As measured, CoFe (Pm-3m) has a saturation moment per atom of 2.42 μB (magnetization). Calculations on CoFe in Pm$\bar{3}$m with AM05 yield a magnetic moment of 2.20 μB/atom.

Calculations on ordered LiTa$_{0.5}$Nb$_{0.5}$O$_3$ in R$\bar{3}$ (uniaxial strain ε = -3.6% along [0001]) with HSE06@PBE yield a calculated smallest direct gap of 4.775 eV.

Calculations on FeNi$_3$ in I4/mmm (uniaxial strain ε = +1.5% along [110]) with GGA-PBE yield a lattice constant a of 3.569 Å, a lattice constant c of 7.015 Å, a density of 8.622 g/cm³, a mean distance to the nearest neighbour of 2.502 Å, a shortest distance from Fe to its first shell of neighbours of 2.502 Å and a longest distance from Fe to its first shell of neighbours of 2.541 Å.

In experiments on AlGaO3 (alloy, R-3c), the band gap is 6.45 eV (film, XPS energy-loss onset). With HSE06 hybrid DFT, we obtain for AlGaO$_3$ in R3c (uniaxial strain ε = +0.5% along [1$\bar{1}$00]) a calculated band gap of 5.75 eV.

With PET-MAD-S 1.6 (machine-learned potential), we obtain for Al$_3$N$_7$Sc$_3$Y in R3m (+1.2% isotropic strain within the (0001) plane) an energy relative to the unstrained cell of 4.699 meV/atom and a mean in-plane stress, positive in tension of 5.896 GPa.

With r2SCAN meta-GGA, we obtain for a free-standing 2D crystal of S$_2$Se$_2$VW a density of states within about 0.2 eV of the Fermi level of 0.454 states/eV per atom.

Calculations on Cu$_4$NiZn$_5$ in P4/mmm (-1.6% isotropic strain within the (001) plane) with PET-OMat-S (machine-learned potential) yield a volume of 12.7 Å³/atom.

With GGA-PBE, we obtain for Fe$_4$LaP$_{12}$ in Im$\bar{3}$ ([111] axis strained by -2.4%, remaining dimensions unchanged) a mean distance to the nearest neighbour of 2.277 Å, a shortest distance from P to its first shell of neighbours of 2.226 Å and a longest distance from P to its first shell of neighbours of 2.366 Å.